Calculated properties

Q: What does r²SCAN give for LaLi5F8 (I-4m2) (remark: without LO-TO splitting)?
A: The highest phonon wavenumber at q = 0 (without LO–TO splitting) is 550 cm-1.

Task: estimate the vdW-DF2 result for Cd6ZrO8 (Fm-3m).
Answer: Voigt–Reuss–Hill shear modulus 35.69 GPa, Young's modulus E in the Hill approximation 95.48 GPa, second-order elastic constant C11 136.6 GPa, second-order elastic constant C12 78.83 GPa, second-order elastic constant C44 41.11 GPa and Poisson's ratio (Hill) 0.338

Task: estimate the PET-OMat-S (machine-learned potential) result for Ti3RuRh2 (P4/mmm).
Answer: Voigt–Reuss–Hill shear modulus 37.56 GPa, Young's modulus E in the Hill approximation 105.6 GPa, second-order elastic constant C11 206.8 GPa, second-order elastic constant C12 187.2 GPa, second-order elastic constant C13 161.2 GPa and second-order elastic constant C33 244.1 GPa

Q: What does r²SCAN give for Mg4Sc4ZnCu (Cmmm)?
A: The mean nearest-neighbour (NN) distance of zinc for a coordination number of 8 is 2.831 Å.

Q: What does r²SCAN give for Bi2ScO4F (C2/m)?
A: The me* is 0.43 m_e.

Task: estimate the r²SCAN result for Zr3NbGa2N2 (P3m1).
Answer: density 7.110 g/cm3, ⟨dNN⟩ 2.396 Å, cell length a 3.226 Å, c lattice constant 13.84 Å and mean distance d_avg of the 3 nearest atoms from the Zr site 2.254 Å

Q: What does PBEsol give for MgZn6O7 (R3m) (remark: without LO-TO splitting)?
A: The highest phonon wavenumber at q = 0 (without LO–TO splitting) is 609 cm-1.

Q: What does PBEsol give for AgCu2Cl4 (I-4)?
A: The lowest zone-center optical phonon frequency (negative if imaginary) is 43.12 cm-1.

Task: estimate the PBEsol result for Rb4Au2HCl (P2/m).
Answer: me* 0.52 m_e

Q: What does PBEsol+DMFT give for MnAl4 (Im-3m)?
A: The long-time d-shell moment in the paramagnet (maximum over sites) is 0.614 Bohr magnetons, the largest instantaneous d-shell magnetic moment is 1.968 Bohr magnetons and the mass enhancement m*/m is 1.485.

Task: estimate the HSE06 result for Ag2CdSnS2Se2 (Fmm2).
Answer: theoretical bandgap 0.93 eV

Task: estimate the AM05 result for potassium niobium oxide (R-3).
Answer: average volume per atom 15.2 Å3/atom
In the lab, KNbO3 (P4mm) shows a volume of 12.98 Å³/atom (diffraction).